Calculated properties

monoclinic Li<sub>2</sub>HgSnSeTe<sub>3</sub> (space group Cm), +1.6% [010] uniaxial strain by DFT (r2SCAN) → energy relative to the unstrained structure 1.007 meV atom⁻¹, uniaxial stress (tension positive) 0.646 GPa
TaZr2Mo5 (space group I4/mmm) by hybrid DFT (HSE06) → volume 17.1 Å3/atom
monoclinic MgHg<sub>2</sub>S<sub>3</sub> (space group Cc) by hybrid DFT (HSE06) → theoretical E<sub>g</sub> (direct) 1.597 eV, hole effective mass (harmonic mean over directions) 0.378 m₀
cubic NbO (space group Pm-3m), biaxial ε<sub>∥</sub> = +3%, (110) plane by HSEsol+SOC → volume 12.6 Å3/atom; vs experiment: unstrained NbO (Pm-3m): volume = 12.44 Å³/atom (diffraction)
Mg2NF (space group I41/amd), at 5 GPa by DSH → theoretical E<sub>g</sub> (direct) 4.950 eV
CsK3Ag2Sb2 (space group Pm) by DFT (PBEsol) (remark: doubtful) → one-third of the trace of the high-frequency dielectric tensor 7.451, n<sub>∞</sub> (orientational average) 2.730
hexagonal KAgTe (space group P6<sub>3</sub>/mmc) by DFT (PBEsol) → softest optical mode frequency at q = 0 (negative if unstable) 36.55 cm⁻¹
tetragonal TaNi<sub>2</sub>B<sub>2</sub> (space group I4/mmm) by DFT (PBEsol) → volume 9.5 Å3/atom
monoclinic Cd<sub>2</sub>Hg<sub>2</sub>Se<sub>2</sub>STe (space group Pm) by DFT-LDA → isotropic shear modulus μ (Hill approximation) 14.60 GPa, isotropic Young's modulus in the Voigt–Reuss–Hill (VRH) scheme 40.19 GPa, highest Γ-point phonon frequency of the simulation cell 257.4 cm⁻¹, ν<sub>VRH</sub> 0.376, longitudinal wave speed c<sub>L</sub> in a polycrystal 3.264 km s⁻¹, polycrystalline transverse sound velocity 1.455 km s⁻¹
cubic LiZrPtGa (space group F-43m), biaxial ε<sub>∥</sub> = +3%, (001) plane by optB88-vdW → energy relative to the unstrained structure 12.53 meV atom⁻¹, average of the two in-plane principal stresses (tension taken as positive) 4.252 GPa
orthorhombic ordered BaTe<sub>0.2</sub>Se<sub>0.8</sub> (space group Immm) by DFT (PBEsol) → formation enthalpy -2.00 eV per atom
hexagonal NbSiC<sub>2</sub> (space group P6<sub>3</sub>mc) by AM05 → N(E) within ~0.2 eV of E<sub>F</sub> 0.438 states/eV per atom
trigonal GeTe (space group P3m1) by rVV10 (remark: without LO-TO splitting) → ω<sub>max</sub>(Γ) 188 cm⁻¹; vs experiment: GeTe (rhombohedral ferroelectric, R3m): highest zone-centre phonon = 127 cm⁻¹ (Raman scattering)
ScVO3 (space group R3c) by hybrid DFT (HSE06) → largest single-site spin moment (m<sub>max</sub>) 1.649 Bohr magnetons, V<sub>2</sub>O<sub>3</sub>–Sc<sub>2</sub>O<sub>3</sub> mixing energy (R-3c endmembers as reference) 4.299 meV atom⁻¹
rhombohedral ordered PbS<sub>0.4</sub>Se<sub>0.6</sub> (space group R-3m) by PET-OMAD-S (machine-learned potential) → isotropic shear modulus μ (Hill approximation) 23.37 GPa, isotropic Young's modulus in the Voigt–Reuss–Hill (VRH) scheme 60.61 GPa, single-crystal elastic constant C11 80.12 GPa, single-crystal elastic constant C12 26.83 GPa, single-crystal elastic constant C13 42.21 GPa, single-crystal elastic constant C33 64.81 GPa
trigonal Sr<sub>3</sub>Ag<sub>2</sub>Mg<sub>2</sub>P<sub>4</sub> (space group P-3m1), biaxial ε<sub>∥</sub> = -1%, (10-10) plane by DFT (PBEsol) → softest optical mode frequency at q = 0 (negative if unstable) 58.10 cm⁻¹
monoclinic Fe<sub>5</sub>Ga (space group C2/m) by DFT-LDA → net magnetic moment μ 1.87 μ_B/atom
tetragonal Li<sub>3</sub>PS<sub>4</sub> (space group I-42m) by evGW0@r²SCAN → theoretical E<sub>g</sub> (direct) 5.180 eV
IrNi3 (space group Pm-3m) by r²SCAN+rVV10 → theoretical E<sub>gap</sub> 0.00 eV
tetragonal TaVAl<sub>2</sub> (space group P4/mmm) by hybrid DFT (HSE06) → softest optical mode frequency at q = 0 (negative if unstable) 129.2 cm⁻¹
trigonal Nb<sub>4</sub>V<sub>3</sub>Mo<sub>2</sub> (space group P-3m1) by DFT (r2SCAN) → softest optical mode frequency at q = 0 (negative if unstable) 110.0 cm⁻¹
Mg2YSi2 (space group P4/mmm), +1.6% biaxial strain in the (001) plane by DFT (r2SCAN) → softest optical mode frequency at q = 0 (negative if unstable) 135.5 cm⁻¹
tetragonal CaMgSb (space group I4/mmm) by DFT (r2SCAN) → softest optical mode frequency at q = 0 (negative if unstable) 75.06 cm⁻¹
Pt2Mo-type VNi2 (space group Immm), -2.4% biaxial strain in the (001) plane by hybrid DFT (HSE06) (remark: without LO-TO splitting) → ω<sub>max</sub>(Γ) 302 cm⁻¹
hexagonal BaMg<sub>7</sub>O<sub>8</sub> (space group P-6m2) by PET-OMat-S (machine-learned potential) (remark: doubtful: the cell and its end members may not have kept one structure) → BaO–MgO mixing energy (P63/mmc endmembers as reference) 242.9 meV atom⁻¹
CsVCl6 (space group F-43m) by MACE-MPA-0 (machine-learned potential) → isotropic shear modulus μ (Hill approximation) 0.57 GPa, isotropic Young's modulus in the Voigt–Reuss–Hill (VRH) scheme 1.54 GPa, single-crystal elastic constant C11 2.38 GPa, single-crystal elastic constant C12 1.46 GPa, single-crystal elastic constant C44 0.66 GPa, ν<sub>VRH</sub> 0.355
rhombohedral BaAlGaB<sub>2</sub>O<sub>7</sub> (space group R3) by DFT (r2SCAN) (remark: doubtful: the cell and its end members may not have kept one structure) → BaGa<sub>2</sub>B<sub>2</sub>O<sub>7</sub>–BaAl<sub>2</sub>B<sub>2</sub>O<sub>7</sub> mixing energy (R32 endmembers as reference) -2.175 meV atom⁻¹
tetragonal Ag<sub>2</sub>MnSnSe<sub>4</sub> (space group I-42m) by SevenNet-l3i5 (machine-learned potential) → volume 27.7 Å3/atom
cubic ZrAuAl (space group F-43m) by DFT (PBEsol) → volume 20.4 Å3/atom
monoclinic YGaAl<sub>2</sub>N<sub>4</sub> (space group Cm) by DFT (PBEsol) → polycrystalline transverse sound velocity 3.563 km s⁻¹, Debye temperature from elastic constants 514.3 K
tetragonal TiTa<sub>2</sub>Cr (space group P4/mmm) by MS1 → N(E) within ~0.2 eV of E<sub>F</sub> 1.294 states/eV per atom, mean Fermi velocity ⟨v<sub>F</sub>⟩ 3.551 10⁵ m/s
Mn2P (space group P4/nmm) by DFT-LDA (remark: not the ground state) → theoretical E<sub>gap</sub> 0.00 eV; vs experiment: Mn2P (P-62m): band gap = 0 eV (a metal, no gap)